DFT results

According to PBEsol, MgSiAsP in I212121 has an E_f of -0.35 eV per atom. At the PBEsol+D3(BJ) level, the (010) surface of Pb₃GeSn₂ in #44 (thickness t = 7.0 Å) (remark: doubtful: it includes the strain energy of another functional's geometry) shows a specific surface energy of 0.70 J m-2. According to LDA, the (110) surface of L21 MnNi₂Sb (thickness t = 8.3 Å) has a DOS within ~0.2 eV of EF of 0.617 states/eV per atom, a spin polarization near EF of -6.95 % and a largest on-site spin moment of 3.632 μB. At the PBE+D3(BJ) level, In3Ga5Te2Se2S4 in P3m1 shows a mean atomic volume of 25.9 Å³ per atom. According to AM05, the (100) surface of Ni₂Cu₅ in #12 (thickness t = 11.9 Å) (remark: doubtful) has a DOS within ~0.2 eV of EF of 0.691 states/eV per atom. According to PBE, the neutral As vacancy in Zr₅Bi₃As in #193 (36-atom supercell) has a DOS within ~0.4 eV of EF of 0.621 states/eV per atom. At the MACE-MPA-0 (machine-learned potential) level, the (100) surface of Fe5Ni2 in C2/m (8.2 Å film) shows a specific surface energy of 2.28 J m-2. According to PBE, the neutral W vacancy (site 2 of 3) in TaW₃GeSi₇ in #8 (36-atom supercell) has an average displacement of first-nearest-neighbor atoms away from the defect site of -0.070 Å and a maximum change in position of a host atom of 0.105 Å. At the PET-OMAD-S+D3(BJ) (machine-learned potential) level, an ultrathin sheet of In₄TeSeS₂ in #8 (2-layer stack) shows a cleavage energy Ecl of 0.47 J m-2. At the rVV10 level, the (110) surface of B2 ScRh in Pm-3m (6.8 Å film) shows a theoretical electronic band gap of 0.00 eV. In experiments on bulk ScRh (CsCl type, Pm-3m), the band gap is 0 eV (a metal, no gap). At the r²SCAN+SOC level, MoAg in #11 shows a DOS within ~0.2 eV of EF of 0.488 states/eV per atom. At the PBE+D3(BJ) level, YTaBr4Cl4 in P2 shows a conduction-band effective mass of 2.00 m_e. At the WC level, the (001) surface of karrooite (MgTi₂O₅) (thickness t = 5.1 Å) shows a valence band maximum below the vacuum level of 6.06 eV. According to PBEsol, the neutral Se vacancy in Pb₂CdS₂Se in #164 (24-atom supercell) has an average displacement of first-nearest-neighbor atoms away from the defect site of -0.115 Å and a maximum change in position of a host atom of 0.116 Å. According to PBEsol, the neutral Ti vacancy in TiSi in #65 (32-atom supercell) has an average displacement of first-nearest-neighbor atoms away from the defect site of -0.059 Å and a maximum change in position of a host atom of 0.143 Å. At the PBEsol level, Zn₃Al₂S₆ in #146 shows a unit cell dimension a of 6.506 Å and a c of 18.22 Å. According to PBEsol, the (010) surface of Li₂HfO₃ in #15 (thickness t = 13.4 Å) has an E_vac − E_CBM of 2.33 eV. At the HSE06 level, Fe substituting for Sn (next to 3 S and 3 Se) in a sheet of Sn₃S₂Se₄ (1 in every 9 substituted) shows a theoretical gap between the highest occupied and lowest unoccupied levels of 1.399 eV, a net spin magnetisation per cell of 2 μB and a largest on-site spin moment of 2.638 μB. According to HSE06@PBE, a neutral Cd-on-Zn antisite (site 2 of 4) in CdZn₄Se₅ in #8 (30-atom supercell) has a theoretical maximum bandgap in the neighbourhood of the Fermi energy of 1.847 eV and a theoretical gap between the highest occupied and lowest unoccupied levels of 1.847 eV. When Cd0.2Zn0.8Se (alloy, zincblende, F-43m) is measured, the band gap is 2.37 eV (film, 300 K, spectroscopic ellipsometry). According to WC, Al₃GaP₄ in #215 (remark: doubtful: it includes the strain energy of another functional's geometry) has an excess enthalpy over a mechanical mixture of F4̄3m AlP and F4̄3m GaP of 2.854 meV per atom. According to PBEsol, the neutral Ge vacancy in Sn₂CGe in #160 (28-atom supercell, referenced to the pure elements) (remark: doubtful: it includes the strain energy of another functional's geometry) has a formation enthalpy of -0.07 eV. At the LDA level, an ultrathin sheet of Sn₂SSe in #38 (2-layer stack) shows a theoretical direct gap Eg,dir of 0.652 eV. At the PBEsol level, the (101̄0) surface of TaC in #186 (thickness t = 14.7 Å) shows a DOS within ~0.2 eV of EF of 0.361 states/eV per atom. At the PBEsol level, the (100) surface of Ag₂Cd in #71 (thickness t = 9.1 Å) shows a DOS within ~0.2 eV of EF of 0.350 states/eV per atom.